1. Au2AsPO8 in P-4: vdW-DF-cx calculated band gap 1.65 eV
2. TlCuSe in P4/nmm: r2SCAN+rVV10 (remark: doubtful: the gap is so narrow that the bands may be crossed or inverted) calculated band gap 0.08 eV; vs measured: TlCuSe (P4/nmm): band gap = 0.56 eV (polycrystal, doped, Arrhenius fit of Hall carrier density)
3. KSnP in P63mc: rSCAN (remark: doubtful) electron effective mass m* 0.34 m_0
4. rhombohedral SnSe<sub>2</sub> in R-3m, uniaxial [11-20] strain of +1%: r2SCAN+rVV10 calculated band gap 0.66 eV; vs measured: unstrained SnSe2 (phase not stated): band gap = 1.0 eV (indirect, bulk)
5. tetragonal W<sub>3</sub>Mo<sub>3</sub>Pt<sub>2</sub> in P-4m2: DFT (PBEsol) electronic density of states near the Fermi level (within about 0.2 eV) 0.799 states/eV per atom
6. Zr2MnRh in P4/mmm, P4/mmm order with 33% unlike pairs: r2SCAN meta-GGA unit cell dimension a 3.227 Å, c 6.446 Å, calculated density 8.419 g/cc, ⟨d<sub>NN</sub>⟩ 2.774 Å
7. tetragonal TaPt<sub>6</sub>Sn in P4/mmm: PET-MAD-S 1.6 (machine-learned potential) volume per atom 16.1 Å3/atom
8. hexagonal Fe<sub>2</sub>Au<sub>3</sub>Ge in P6<sub>3</sub>/mmc: SevenNet-l3i5 (machine-learned potential) (remark: doubtful: it relaxed to a cell whose proportions differ from the given one's by over 8%) elastic stiffness constant C<sub>11</sub> 81.31 GPa, elastic stiffness constant C<sub>12</sub> 113.7 GPa, elastic stiffness constant C<sub>13</sub> 107.4 GPa, elastic stiffness constant C<sub>33</sub> 295.6 GPa, elastic stiffness constant C<sub>44</sub> 11.67 GPa
9. monoclinic Rh<sub>3</sub>ReAs<sub>4</sub> in Pm, biaxial ε<sub>∥</sub> = +1%, (001) plane: r2SCAN meta-GGA electronic density of states near the Fermi level (within about 0.2 eV) 0.536 states/eV per atom, strain energy E<sub>s</sub> 2.736 meV atom⁻¹, mean in-plane stress (negative in compression) 2.599 GPa
10. trigonal Ac<sub>2</sub>O<sub>3</sub> in P-3m1: r2SCAN meta-GGA (remark: doubtful) hole eff. mass (directional harmonic avg.) 1.427 m_0
11. cubic CsNa<sub>2</sub>Bi in Fm-3m: PBEsol+D3 (remark: doubtful: the gap is so narrow that the bands may be inverted) hole eff. mass (directional harmonic avg.) 0.071 m_0
12. monoclinic Hf<sub>5</sub>ZrC<sub>2</sub> in C2: optB88-vdW electronic density of states near the Fermi level (within about 0.2 eV) 0.766 states/eV per atom
13. rhombohedral BaCoF<sub>6</sub> in R-3m: r2SCAN+rVV10 magnetic moment 0.62 Bohr magnetons per atom
14. monoclinic C<sub>7</sub>H<sub>3</sub>F<sub>2</sub>N in P2<sub>1</sub>/m, under 4 GPa: G0W0+BSE binding energy E<sub>b</sub> of the lowest-energy direct exciton 1.156 eV, lowest bright exciton energy 4.127 eV, refractive index at 589 nm including excitonic effects 1.829
15. rhombohedral CoAg in R-3m, under 2 GPa: DFT (PBEsol) magnetic moment 0.84 Bohr magnetons per atom
16. tetragonal Ti<sub>3</sub>RuZn<sub>2</sub> in P4/mmm, uniaxial [001] strain of +1%: r2SCAN meta-GGA average Poisson strain -0.315 %
17. tetragonal Sr<sub>4</sub>WSnO<sub>8</sub> in P4/mmm, +4.5% strain along [100], no Poisson relaxation: r2SCAN meta-GGA electronic density of states near the Fermi level (within about 0.4 eV) 0.229 states/eV per atom, strain energy E<sub>s</sub> 21.36 meV atom⁻¹, stress along the uniaxial loading direction (positive for tension) 9.724 GPa
18. Nb3Mo5 in Imm2: HISS calculated band gap 0.00 eV
19. InGa6As6Sb in R3m, at 6 GPa: DFT (PBEsol) volume per atom 22.4 Å3/atom
20. orthorhombic LiHg<sub>2</sub>InS<sub>4</sub> in Pmn2<sub>1</sub>: r2SCAN meta-GGA electron effective mass m* 0.17 m_0
21. TlF, sheet: rVV10 IP 5.91 eV
22. monoclinic TiSn<sub>2</sub>PtTe<sub>8</sub> in Cm: DFT-LDA (remark: doubtful: it includes the strain energy of another functional's geometry) formation energy -0.29 eV atom⁻¹
23. trigonal Nb<sub>5</sub>WC<sub>3</sub>N<sub>3</sub> in P3m1, biaxial ε<sub>∥</sub> = -1.5%, (10-10) plane: BEEF-vdW electronic density of states near the Fermi level (within about 0.4 eV) 0.381 states/eV per atom
24. Sn<sub>2</sub>PtS<sub>6</sub>, sheet: MS0 electron affinity 4.63 eV
25. hexagonal RuI<sub>3</sub> in P6<sub>3</sub>/mcm, +4.5% [0001]/[1-100] shear strain: r2SCAN+rVV10 calculated band gap 0.00 eV
26. tetragonal NbZn<sub>2</sub>Tl in P4/mmm: DFT (PBEsol) electronic density of states near the Fermi level (within about 0.2 eV) 0.255 states/eV per atom, mean Fermi speed 6.340 10⁵ m/s, Hill shear modulus 66.73 GPa, E<sub>VRH</sub> 169.9 GPa, elastic stiffness constant C<sub>11</sub> 202.8 GPa, elastic stiffness constant C<sub>12</sub> 104.5 GPa
27. triclinic C<sub>4</sub>H<sub>5</sub>N<sub>3</sub>S in P-1: r2SCAN+D3(BJ) electron effective mass m* 1.91 m_0
28. Pb2Mg5S4Se3 in R3m, on the lattice of Hg2Mg5S4Se3: MS1 electron effective mass m* 0.89 m_0
29. cubic LaYO<sub>3</sub> in Pm-3m: HSE06 hybrid DFT calculated lowest direct band-gap energy E<sub>dir</sub> 3.466 eV, median energy of optical transitions 7.915 eV
30. cubic SrMnIn<sub>3</sub> in Pm-3m: DFT-LDA largest local spin magnetic moment μ<sub>spin</sub> 1.958 μB
31. Ag3Sb2 in Ibam: r2SCAN meta-GGA volume per atom 22.6 Å3/atom
32. trigonal Ca<sub>3</sub>Sc<sub>3</sub>Sn<sub>2</sub>TaO<sub>14</sub> in P321, under 6 GPa: r2SCAN meta-GGA hole eff. mass (directional harmonic avg.) 1.721 m_0